{"formula": "ReTiSSe3", "sg": "P3m1, trigonal", "xc": "r²SCAN+rVV10", "density [g/cm³]": 6.763, "mean NN distance [angstrom]": 2.486, "a-axis lattice constant [angstrom]": 3.475, "unit-cell edge length c [angstrom]": 11.81, "Re-site bond length averaged over the 6 nearest neighbours [angstrom]": 2.464}
{"formula": "L12 Pd3Pt", "sg": "Pm-3m, cubic", "case": "-3% isotropic strain within the (001) plane", "xc": "r²SCAN", "density [g/cm³]": 14.51, "mean NN distance [angstrom]": 2.683, "distance from palladium to the closest atom in its first coordination shell [angstrom]": 2.683, "longest Pd–X distance (X = first-shell neighbor) [angstrom]": 2.789, "out-of-plane strain ε_⊥ for the (001) orientation [%]": 4.508}
{"formula": "magnesium cadmium zinc telluride (MgCdZn3Te5)", "sg": "Imm2, orthorhombic", "xc": "r²SCAN", "density [g/cm³]": 5.223, "mean NN distance [angstrom]": 2.702, "a-axis lattice constant [angstrom]": 4.424, "unit-cell parameter b [angstrom]": 4.428, "unit-cell edge length c [angstrom]": 31.52, "Te-site bond length averaged over the 4 nearest neighbours [angstrom]": 2.718}
{"formula": "sodium magnesium arsenide (NaMgAs)", "sg": "P4/nmm, tetragonal", "xc": "r²SCAN", "density [g/cm³]": 2.971, "mean NN distance [angstrom]": 2.772, "a-axis lattice constant [angstrom]": 4.388, "unit-cell edge length c [angstrom]": 7.093, "average distance from As to its 9 nearest neighbors [angstrom]": 2.977, "experimental value": "a = 4.422, c = 7.138 Å (diffraction)"}
{"formula": "Cu-Rh-Al compound CuRh3Al4", "sg": "Im-3m, cubic", "xc": "r²SCAN", "density [g/cm³]": 7.555, "mean NN distance [angstrom]": 2.578, "a-axis lattice constant [angstrom]": 5.954, "average distance from Rh to its 8 nearest neighbors [angstrom]": 2.578, "average distance from Cu to its 8 nearest neighbors [angstrom]": 2.578}
{"formula": "HfSe2Br2", "sg": "C2/m, monoclinic", "xc": "r²SCAN+D3(BJ)", "density [g/cm³]": 6.060, "mean NN distance [angstrom]": 2.547, "a-axis lattice constant [angstrom]": 6.722, "unit-cell parameter b [angstrom]": 12.39, "unit-cell edge length c [angstrom]": 7.021, "lattice parameter β (conventional cell) [degrees]": 111.5}
{"formula": "Zn5BeS4Se2", "sg": "P3m1, trigonal", "xc": "r²SCAN", "density [g/cm³]": 4.372, "mean NN distance [angstrom]": 2.294, "a-axis lattice constant [angstrom]": 3.816, "unit-cell edge length c [angstrom]": 18.74, "Be-site bond length averaged over the 4 nearest neighbours [angstrom]": 2.257}
{"formula": "GaSbNAs", "sg": "Pmn21", "xc": "r²SCAN", "density [g/cm³]": 5.905, "mean NN distance [angstrom]": 2.151, "unit-cell parameter b [angstrom]": 7.322, "Sb-site bond length averaged over the 3 nearest neighbours [angstrom]": 2.314}
{"formula": "Al-In compound Al3In5", "sg": "Amm2, orthorhombic", "xc": "GGA-PBEsol", "density [g/cm³]": 6.053, "mean NN distance [angstrom]": 3.078, "a-axis lattice constant [angstrom]": 5.196, "unit-cell parameter b [angstrom]": 6.353, "unit-cell edge length c [angstrom]": 10.89, "average distance from Al to its 12 nearest neighbors [angstrom]": 3.158}
{"formula": "indium gallium aluminum arsenide (In2Ga2AlAs5)", "sg": "I-4m2, tetragonal", "xc": "r²SCAN", "density [g/cm³]": 5.130, "mean NN distance [angstrom]": 2.502, "a-axis lattice constant [angstrom]": 4.127, "unit-cell edge length c [angstrom]": 29.30, "As-site bond length averaged over the 4 nearest neighbours [angstrom]": 2.532}
{"formula": "Cs5F4I", "sg": "C2/m", "xc": "HSE", "density [g/cm³]": 4.066, "mean NN distance [angstrom]": 3.038, "a-axis lattice constant [angstrom]": 14.24, "unit-cell parameter b [angstrom]": 4.402, "unit-cell edge length c [angstrom]": 12.47, "lattice parameter β (conventional cell) [degrees]": 115.0}
{"formula": "titanium molybdenum aluminum carbide (Ti2MoAlC2)", "sg": "P6_3mc, hexagonal", "xc": "r²SCAN", "density [g/cm³]": 5.437, "mean NN distance [angstrom]": 2.215, "a-axis lattice constant [angstrom]": 3.040, "unit-cell edge length c [angstrom]": 18.52, "Mo-site bond length averaged over the 3 nearest neighbours [angstrom]": 2.102}
{"formula": "Pd-Cu-Zn compound Pd2CuZn", "sg": "C2/m, monoclinic", "xc": "r²SCAN", "density [g/cm³]": 10.28, "mean NN distance [angstrom]": 2.608, "a-axis lattice constant [angstrom]": 8.453, "unit-cell parameter b [angstrom]": 2.796, "unit-cell edge length c [angstrom]": 4.767, "lattice parameter β (conventional cell) [degrees]": 101.5}
{"formula": "MgSr2N6C6O6", "sg": "R-3, rhombohedral", "xc": "HSE", "density [g/cm³]": 3.326, "mean NN distance [angstrom]": 1.475, "a-axis lattice constant [angstrom]": 6.797, "unit-cell edge length c [angstrom]": 16.91, "Sr-site bond length averaged over the 9 nearest neighbours [angstrom]": 2.750}
{"formula": "lithium cadmium bismuth fluoride (LiCdBiF6)", "sg": "P3, trigonal", "xc": "r²SCAN", "density [g/cm³]": 6.872, "mean NN distance [angstrom]": 2.169, "a-axis lattice constant [angstrom]": 5.745, "unit-cell edge length c [angstrom]": 3.739, "Cd-site bond length averaged over the 9 nearest neighbours [angstrom]": 2.397}
{"formula": "cesium strontium arsenide (CsSrAs)", "sg": "P4/nmm, tetragonal", "xc": "r²SCAN", "density [g/cm³]": 3.931, "mean NN distance [angstrom]": 3.303, "a-axis lattice constant [angstrom]": 5.477, "unit-cell edge length c [angstrom]": 8.321, "Sr-site bond length averaged over the 4 nearest neighbours [angstrom]": 3.136}
{"formula": "CaIrO3-type magnesium metagermanate", "xc": "r²SCAN", "density [g/cm³]": 5.294, "mean NN distance [angstrom]": 1.930, "a-axis lattice constant [angstrom]": 2.810, "unit-cell parameter b [angstrom]": 9.335, "unit-cell edge length c [angstrom]": 6.931, "average distance from Ge to its 6 nearest neighbors [angstrom]": 1.908, "experimental value": "MgGeO3 (ilmenite, R-3): density = 4.97 g/cm³"}
{"formula": "cesium sodium palladium hydride (CsNaPdH2)", "sg": "R3m, rhombohedral", "xc": "HSE", "density [g/cm³]": 3.299, "mean NN distance [angstrom]": 2.027, "a-axis lattice constant [angstrom]": 5.203, "unit-cell edge length c [angstrom]": 17.02, "Na-site bond length averaged over the 7 nearest neighbours [angstrom]": 3.079}
{"formula": "scandium zirconium germanide (ScZrGe4)", "sg": "F-43m, cubic", "xc": "r²SCAN", "density [g/cm³]": 6.373, "mean NN distance [angstrom]": 2.846, "a-axis lattice constant [angstrom]": 7.633, "Ge-site bond length averaged over the 6 nearest neighbours [angstrom]": 2.699}
{"formula": "calcium tin sulfide (CaSn2S3)", "sg": "P-3m1, trigonal", "xc": "HSE", "density [g/cm³]": 4.230, "mean NN distance [angstrom]": 2.886, "a-axis lattice constant [angstrom]": 4.095, "unit-cell edge length c [angstrom]": 10.10, "S-site bond length averaged over the 6 nearest neighbours [angstrom]": 2.903}
{"formula": "ZrAg4Te3S", "sg": "Cm, monoclinic", "xc": "HSE", "density [g/cm³]": 5.949, "mean NN distance [angstrom]": 2.628, "a-axis lattice constant [angstrom]": 8.992, "unit-cell parameter b [angstrom]": 9.187, "unit-cell edge length c [angstrom]": 7.675, "lattice parameter β (conventional cell) [degrees]": 124.4}
{"formula": "InGaAlN3", "sg": "P63mc", "xc": "r²SCAN", "density [g/cm³]": 5.660, "mean NN distance [angstrom]": 1.943, "a-axis lattice constant [angstrom]": 3.266, "unit-cell edge length c [angstrom]": 16.10, "In-site bond length averaged over the 4 nearest neighbours [angstrom]": 2.108}
{"formula": "palladium platinum germanide (PdPt7Ge2)", "sg": "Cm, monoclinic", "xc": "r²SCAN", "density [g/cm³]": 16.72, "mean NN distance [angstrom]": 2.501, "a-axis lattice constant [angstrom]": 7.928, "unit-cell parameter b [angstrom]": 7.798, "unit-cell edge length c [angstrom]": 5.564, "lattice parameter β (conventional cell) [degrees]": 111.0}
{"formula": "Nb-Ta-Mo compound NbTa2Mo5", "sg": "I4/mmm, tetragonal", "xc": "r²SCAN", "density [g/cm³]": 11.82, "mean NN distance [angstrom]": 2.773, "a-axis lattice constant [angstrom]": 6.403, "unit-cell edge length c [angstrom]": 6.403, "Ta-site bond length averaged over the 8 nearest neighbours [angstrom]": 2.773}